CH3O3 (P21/c): calculated and measured properties

### Volume
| source | value | notes |
|---|---|---|
| lab | 8.75 Å³/atom | 100 K, diffraction |
| lab | 8.75 Å³/atom | 100 K, diffraction |
| PET-MAD-S 1.6+D3(BJ) (machine-learned potential) | 8.037 Å³/atom | calculated |
| r2SCAN+rVV10 | 8.18 Å³/atom | calculated |
| r2SCAN+D3(BJ) | 8.002 Å³/atom | calculated |
| rVV10 | 8.247 Å³/atom | calculated |
| r2SCAN+D3(BJ)-ATM | 8.067 Å³/atom | calculated |
| HSE06+D3 | 8.211 Å³/atom | calculated |

### Highest zone-center phonon (calculated without LO-TO splitting)
| source | value | notes |
|---|---|---|
| lab | 3498 cm⁻¹ | 295 K, polarized infrared reflectance |
| rVV10 | 3006 cm⁻¹ | calculated |
| PET-MAD-S 1.6+D3(BJ) (machine-learned potential) | 3158 cm⁻¹ | calculated |
| r2SCAN+D3(BJ) | 3190 cm⁻¹ | calculated |
| HSE06+D3 | 3189 cm⁻¹ | calculated |

### Formation energy
| source | value | notes |
|---|---|---|
| lab | -1426 kJ/mol for C2H6O6, or -1.056 eV/atom | formation enthalpy, 298 K, combustion calorimetry |
| r2SCAN+D3(BJ)-ATM | -1.086 eV/atom | calculated |
| r2SCAN+D3(BJ) | -1.087 eV/atom | calculated |
| rVV10 | -1.09 eV/atom | calculated |
| r2SCAN+rVV10 | -1.087 eV/atom | calculated |